Calculated properties

| crystal | symmetry | system | functional | volume [Å³ per atom] | observed |
|---|---|---|---|---|---|
| tetragonal La3N6Ni2 | I4/mmm, tetragonal | 6 GPa | r2SCAN | 12.9 | - |
| hexagonal CGaMnZr | P-6m2, hexagonal | - | PBEsol | 13.5 | - |
| orthorhombic AgPd3 | Cmmm, orthorhombic | - | TM | 15.2 | - |
| orthorhombic CoGe3Ni3Zr2 | Amm2, orthorhombic | (001) plane strained biaxially by -1% | r2SCAN+SOC | 14.0 | - |
| tetragonal Al4CuPt2 | I4/mmm, tetragonal | - | LDA | 14.6 | - |
| Cd3SSe2 | P3m1 | - | PBEsol | 26.8 | - |
| monoclinic Li5O5P | C2/m, monoclinic | - | r2SCAN | 7.9 | - |
| 2H-NbSe2 | - | uniaxial strain ε = +4.5% along [1-100] | optB88-vdW | 23.5 | unstrained NbSe2 (P63/mmc): volume 21.44 Å³/atom (diffraction) |
| trigonal Pt2S2Se4Zr | P3m1, trigonal | - | rev-vdW-DF2 | 21.4 | - |
| rhombohedral CoRu3Sc2 | R-3m, rhombohedral | - | LDA | 14.7 | - |
| rhombohedral Ag6Au | R-3m, rhombohedral | 10 GPa | PBEsol | 15.7 | - |
| Ag9Pt | Pmmm | - | r2SCAN+SOC | 17.0 | - |
| cubic AlNiTa6 | Pm-3, cubic | - | HSEsol | 16.4 | - |
| 6H-SZn | P63mc, hexagonal | - | SevenNet-l3i5 (machine-learned potential) | 20.2 | SZn (16-layer polytype, P63mc): volume 19.78 Å³/atom (diffraction) |
| monoclinic Ir5Pd | Pm, monoclinic | 4 GPa | PBEsol | 14.0 | - |
| α-Ti3Au | Pm-3m | - | MACE-MPA-0 (machine-learned potential) | 16.8 | volume 17.83 Å³/atom (diffraction) |
| tetragonal InMnPd6 | I4mm, tetragonal | - | MACE-MPA-0 (machine-learned potential) | 15.9 | - |
| orthorhombic MoNb2Se8W | Pmm2, orthorhombic | uniaxial strain ε = +0.75% along [100] | r2SCAN+D3(BJ) | 21.4 | - |
| orthorhombic MgPbSe2 | Pmc21, orthorhombic | - | PBEsol | 30.2 | - |
| monoclinic O4Ru | C2/c, monoclinic | - | MACE-MPA-0+D3(BJ) (machine-learned potential) | 15.5 | - |
| cubic BaO6RuSrTi | F-43m, cubic | uniaxial strain ε = +4.5% along [111] | r2SCAN | 12.7 | - |
| tetragonal Mo5TaW2 | P42/mmc, tetragonal | - | r2SCAN | 15.9 | - |
| Ti2CN | C2/m | -3% uniaxial strain along [100] | GFN1-xTB (tight binding) | 9.4 | - |
| monoclinic Ca6LiN3Na2Te3 | C2/m, monoclinic | - | PET-OMat-S (machine-learned potential) | 21.9 | - |